First-principles data

| crystal | symmetry | case | measured | method | theoretical band gap Eg [eV] |
|---|---|---|---|---|---|
| Cu3LiNi3Sn | Amm2 | biaxial ε∥ = -1.6%, (100) plane | - | DFT-PBEsol | 0.0 |
| Al2InN4Y | Cm | - | - | DFT-r2SCAN | 2.4 |
| BiF4K | Cmmm | - | - | DFT-r2SCAN | 3.6 |
| Ca3Ag3PAs2 | P-6 | -2.4% biaxial strain in the (0001) plane | - | AM05 | 0.0 |
| AlGaLaO6Y | R3 | biaxial ε∥ = -3%, (0001) plane | - | PBE0@PBE | 7.6 |
| brannerite-type CdV2O6 | C2/m | +2% biaxial strain in the (010) plane | - | AM05 | 2.3 |
| Hg2PBr | R3m | -1.5% biaxial strain in the (0001) plane | - | DFT (LDA) | 0.0 |
| CK4PbTe | R3m | in the unit cell of K4PbCSe | - | PBE+D3 | 0.8 |
| beta-SrSi2 | I41/amd | +3% biaxial strain in the (110) plane | unstrained SrSi2 (P4132): band gap 0.04 eV (infrared optical conductivity) | DFT-PBE | 0.0 |
| O6Pb2TiZr | P4/mmm | - | - | PBE+rVV10L | 1.6 |
| Al4SSe3 | P3m1 | biaxial ε∥ = +0.8%, (0001) plane | - | PBE+D3 | 1.1 |
| STeW | R3m | shear strain of +2.25% between the [0001] and [1-100] directions | - | PBE0@PBE | 1.5 |
| MoCo3GeSi3 | R3 | - | - | DFT-PBE | 0.0 |
| Hg3Pb2SeTe4 | Imm2 | - | - | DFT-PBE | 0.5 |
| GeSi | Pm | - | Si0.5Ge0.5 (alloy, amorphous): optical gap 1.45 eV (film, hydrogenated a-Si,Ge:H, about 50 at.% Ge, glow discharge, Tauc plot) | HSE06@PBE | 0.9 |
| tetragonal BaO2 | I4/mmm | -0.8% biaxial strain in the (100) plane | - | PBE0@PBE | 4.6 |
| O2Si | C2/c | - | O2Si (quartz, P3121): band gap 9.0 eV (approximate) | DFT-HSE06 | 7.5 |
| rutile HfO2 | - | - | HfO2 (phase not stated): band gap 5.8 eV (approximate) | DFT (LDA) | 3.8 |
| PtSn4 | Ccce | biaxial ε∥ = +2%, (001) plane | unstrained PtSn4 (orthorhombic PtSn4 type, Ccce): band gap 0 eV (metallic, no gap) | revPBE | 0.0 |
| hexagonal AlO3Y | - | - | - | HSE06@PBE | 5.4 |
| NaO5V2 | Cmcm | - | NaO5V2 (Pmmn): optical gap 0.9 eV (single crystal, 300 K, ellipsometry) | r2SCAN0 | 1.9 |
| Ag6GaSn | Pmm2 | +3% biaxial strain in the (001) plane, other dimensions held | - | DFT (LDA) | 0.0 |
| Si5Ge3 | P-43m | at 0.5 GPa | - | GW (G0W0 from PBE) | 0.9 |
| MoSSe | P-3m1 | - | MoSSe (P3m1): optical gap 1.78 eV (film, 1 layer, 0 K, photoluminescence of the neutral exciton) | GW (G0W0 from PBE) | 0.9 |
| MoOS | P4/nmm | - | - | DFT-PBE | 0.0 |
| ZrTiSi2 | Pmn21 | +1% biaxial strain in the (001) plane, other dimensions held | - | DFT-PBE | 0.0 |
| Sn2SSe3 | P-3m1 | +1% biaxial strain in the (0001) plane, other dimensions held | - | HSE06@PBE | 1.3 |
| FO2Ta | P4/mmm | +1.5% axial strain in the [110] direction | unstrained FO2Ta (perovskite-type with empty A site, Pm-3m): band gap 4.1 eV (powder, diffuse reflectance) | GW (G0W0 from PBE) | 2.9 |
| antifluorite K2Te | - | biaxial ε∥ = +0.5%, (110) plane | - | DFT (LDA) | 1.9 |
| Ge7Si5 | C2 | - | - | DFT-HSE06 | 1.3 |
| Co2IrNi | P2_1/m | - | - | DFT-PBEsol | 0.0 |
| cuprite (Cu2O) | - | - | band gap 2.2 eV (cuprite) | DFT-HSE06 | 2.1 |